DFT results

MgZnTeSe in R3m by HSE06 → calculated lowest direct bandgap 2.54 eV, calculated electronic band gap E_g with SOC included 2.25 eV
tetragonal Mg₂TiO₄ by HSE06 → calculated lowest direct bandgap 5.24 eV
copper hafnium telluride Cu₂HfTe₃ in C2/m, No. 12 by HSE06 → calculated lowest direct bandgap 0.79 eV, calculated electronic band gap E_g with SOC included 0.40 eV
chalcopyrite CuAlS2 in I-42d by r2SCAN+rVV10 → calculated lowest direct bandgap 2.23 eV; vs measured: band gap 3.4 eV
stannite Cu₂ZnSiTe₄ in I-42m, No. 121 by HSE06 → calculated lowest direct bandgap 1.17 eV, mass per unit volume 5.64 g/cc, E_hull (compound itself excluded from the hull) -7 meV/atom; vs measured: band gap 1.47 eV (stannite, 300 K, direct), density 5.77 g/cm³ (stannite, 300 K, X-ray)
SrBiBS₄ in C2/m, No. 12 by HSE06 → calculated lowest direct bandgap 2.55 eV
ordered Bi₂Te₂.₅S₀.₅ in R-3m, No. 166 by HSE06 → calculated lowest direct bandgap 0.70 eV
lithium calcium cerium fluoride Li₂CaCeF₈ in I-4, No. 82 by HSE06 → calculated lowest direct bandgap 4.86 eV, calculated electronic band gap E_g with SOC included 4.69 eV
calcium hafnium nitride Ca₄HfN₄ in P-1, No. 2 by r²SCAN → calculated lowest direct bandgap 1.73 eV
AuScS2 in P63/mmc by HSE06 → calculated lowest direct bandgap 2.14 eV, calculated electronic band gap E_g with SOC included 1.82 eV
CsLa2CuSe4 in Cmcm by HSE06 → calculated lowest direct bandgap 1.95 eV, mass per unit volume 5.36 g/cc, E_hull (compound itself excluded from the hull) -18 meV/atom
RbCuHfSe3 in P21/m by HSE06 → calculated lowest direct bandgap 1.26 eV, mass per unit volume 5.88 g/cc, E_hull (compound itself excluded from the hull) -59 meV/atom; vs measured: RbCuHfSe3 (Cmcm): band gap 1.2 eV (powder, diffuse reflectance)